HSE06@PBE run on AlGa3O6 in Cm, monoclinic finished: calculated band gap = 4.56 eV; vs lab value: Al0.5Ga1.5O3 (alloy, monoclinic beta, C2/m): band gap = 5.15 eV (film, XPS energy loss onset)
HSE run on HfO8Ti2Zr in C2/m, monoclinic finished: calculated smallest direct gap = 3.652 eV
r²SCAN run on Ag2Cu3InSn2 in Pm finished: volume = 18.0 Å³/atom
GFN1-xTB (tight binding) run on zincblende GeSi, +1.6% biaxial (110) strain at constant perpendicular cell length (remark: without LO-TO splitting) finished: top optical phonon = 317 cm-1; vs lab value: Si0.5Ge0.5 (diamond-type random alloy, Fd-3m): highest zone-centre phonon = 490 cm⁻¹ (film, 300 K, Raman scattering)
GGA-PBEsol run on Cd2SSe in P-4m2, tetragonal, (001) in-plane biaxial strain of -3% finished: energy relative to the unstrained cell = 7.752 meV/atom, mean in-plane stress, positive in tension = -1.495 GPa
GFN1-xTB (tight binding) run on PbSe, sheet, +1% uniaxial strain in its plane, at right angles to a shortest lattice vector finished: lowest optical phonon at the zone centre (negative if imaginary) = 41.95 cm⁻¹
PET-OMAD-S+D3(BJ) (machine-learned potential) run on Br2F2Ti in Cmmm, orthorhombic, (010) in-plane biaxial strain of -2% finished: energy relative to the unstrained cell = 10.24 meV/atom, mean in-plane stress, positive in tension = -3.679 GPa
r2SCAN+SOC run on In2SnTi12Tl in P-6m2, hexagonal, uniaxial [0001] strain of +2.25% finished: density of states within about 0.4 eV of the Fermi level = 1.065 states/eV per atom
GGA-PBE run on O8SiSn3 in Cmmm, orthorhombic, (100) in-plane biaxial strain of +2% finished: mean electron mass = 0.18 m_e
GGA-PBE run on MgO4V2 in Imma, orthorhombic finished: volume = 10.7 Å³/atom; vs lab value: MgO4V2 (Fd-3m): volume = 10.66 Å³/atom (diffraction)
LDA run on Br3ISr2 in P-6m2, hexagonal, (10-10) in-plane biaxial strain of +2.25% finished: lowest optical phonon at the zone centre (negative if imaginary) = 16.86 cm⁻¹, mean electronic relative permittivity = 2.838, long-wavelength refractive index (mean over directions) = 1.685
LDA run on As2NbTa in R-3m, rhombohedral finished: density of states within about 0.2 eV of the Fermi level = 0.881 states/eV per atom, mean Fermi velocity = 4.827 10⁵ m/s